Compound; Symmetry; Case; Theory; Remark; Result; expt.
KCrO3F (potassium fluorotrioxochromate(VI)); No. 1; -; DFT-r2SCAN; -; total magnetic moment per atom 0.00 μB/atom; -
Cs3Cu6Ti2ReTe4Se8; No. 1; -; DFT-HSE06; -; calculated bandgap energy 0.53 eV; -
intermetallic La2SnBi; No. 63; -; r²SCAN+rVV10; -; calculated bandgap energy 0.00 eV; -
KTa3O8 (potassium tantalum oxide); No. 63; -; r²SCAN+rVV10; -; formation energy -3.02 eV atom⁻¹; -
Sr2Si3O8; No. 14; -; PBE0; -; "calculated minimum direct energy gap 6.89 eV; ρ 3.35 g/cm³; energy relative to competing phases 42 meV atom⁻¹"; -
Ca2PbF6 (calcium lead fluoride); No. 62; -; r²SCAN+rVV10; -; total magnetic moment per atom 0.00 μB/atom; -
ScRhO3; R-3; -; DFT-r2SCAN; -; "ρ 5.84 g/cm³; cohesive energy per atom 5.91 eV atom⁻¹"; -
Cu2BeSiSe4; No. 121; -; r²SCAN+rVV10; -; total magnetic moment per atom 0.00 μB/atom; -
Bi17W3O34 (bismuth tungsten oxide); No. 1; -; r²SCAN+U; the magnetic order is undecided; "maximum atomic magnetic moment μ_max 0.35 Bohr magnetons; saturation magnetic polarisation J_s 0.01 T; energy advantage of parallel spin alignment over the best alternative arrangement 0.0 meV per magnetic atom"; -
Ag2Ta2O7 (silver tantalum oxide); No. 227; -; DFT-r2SCAN; -; formation energy -1.97 eV atom⁻¹; -
Pa2Ni9P (protactinium nickel phosphide); No. 160; -; DFT-r2SCAN; -; bulk modulus B 198 GPa; -
Sr2TiGeO6; No. 225; -; HSEsol; -; formation energy -2.93 eV atom⁻¹; -
Gd25Rh53; P-6m2; -; DFT-r2SCAN; the magnetic order is undecided; "maximum atomic magnetic moment μ_max 7.13 Bohr magnetons; saturation magnetic polarisation J_s 1.48 T; magnitude of the spin polarisation of the Fermi-level density of states 8 %; energy advantage of parallel spin alignment over the best alternative arrangement 1 meV per magnetic atom"; -
CdCl2 (cadmium dichloride); No. 136; -; an optimally tuned hybrid (PBE-based, with a spin-orbit correction); -; calculated band gap indirectness (E_dir − E_g) from the optimally tuned hybrid 0.10 eV; -
intermetallic HfPt7; No. 225; -; DFT-r2SCAN; -; total magnetic moment per atom 0.00 μB/atom; -
Ba3ScNbO6Br; No. 129; -; r²SCAN+rVV10; the magnetic order is undecided; "maximum atomic magnetic moment μ_max 0.30 Bohr magnetons; saturation magnetic polarisation J_s 0.00 T; magnitude of the spin polarisation of the Fermi-level density of states 0.00 %; energy advantage of parallel spin alignment over the best alternative arrangement -4 meV per magnetic atom"; -
intermetallic NbPtAl (112); No. 63; -; DFT-r2SCAN; -; surface formation energy 2.24 J m⁻²; -
intermetallic NaPd6Ag; No. 194; -; DFT-r2SCAN; -; bulk modulus B 134 GPa; -
intermetallic MnCoSn; No. 129; -; DFT-r2SCAN; the magnetic order is undecided; total magnetic moment per atom 1.62 μB/atom; MnCoSn (Ni2In type, P63/mmc): saturation moment per atom 0.7 μB
K2Ba2MgHf2O5F6; P4/nmm; -; r²SCAN+rVV10; -; total magnetic moment per atom 0.00 μB/atom; -
intermetallic BaPtIn; No. 62; -; r²SCAN+rVV10; -; bulk modulus B 62 GPa; -
Rb2NaTmF6; I4/m; -; DD-r²SCANH; 4f levels left out; DD-r²SCANH direct–fundamental gap difference E_g,dir − E_g 0.00 eV; -
Ag2BiO4 (silver bismuth oxide); No. 10; -; DFT-r2SCAN; -; formation energy -0.47 eV atom⁻¹; -
KLaTeSe; No. 160; -; r²SCAN+rVV10; -; mean atomic volume 35.0 Å^3/atom; -
Ta3Mo2Si2N8; No. 194; -; DFT-r2SCAN; -; formation energy -1.03 eV atom⁻¹; -
intermetallic NbAl (100); No. 65; -; DFT-r2SCAN; -; surface formation energy 2.08 J m⁻²; -
Fe2GaB2H; Cmmm; -; DFT-r2SCAN; -; "maximum atomic magnetic moment μ_max 1.62 Bohr magnetons; saturation magnetic polarisation J_s 0.00 T; magnitude of the spin polarisation of the Fermi-level density of states 0.00 %; energy advantage of parallel spin alignment over the best alternative arrangement -52 meV per magnetic atom"; -
LaBi; I4/mmm; -; optB86b-vdW; -; "ρ 6.91 g/cm³; energy relative to competing phases 365 meV atom⁻¹; total DOS at the Fermi energy 0.09 per eV per atom"; -
Fe2P2O7 (iron(II) diphosphate); No. 2; -; r²SCAN+U; -; mean atomic volume 11.2 Å^3/atom; volume 11.12 Å³/atom (diffraction)
Mg2MnN2; I4/mmm; -; r²SCAN+rVV10; -; mean atomic volume 11.7 Å^3/atom; -
K6Li4Ba5Mg5H30; No. 1; site: Ba1; PBEsol ΔSCF, scaled to measurement; -; estimated lowest 4f→5d absorption energy of Ce³⁺ 1.68 eV; -
CoNiPt2; I4/mmm; -; DFT-r2SCAN; -; formation energy -0.14 eV atom⁻¹; -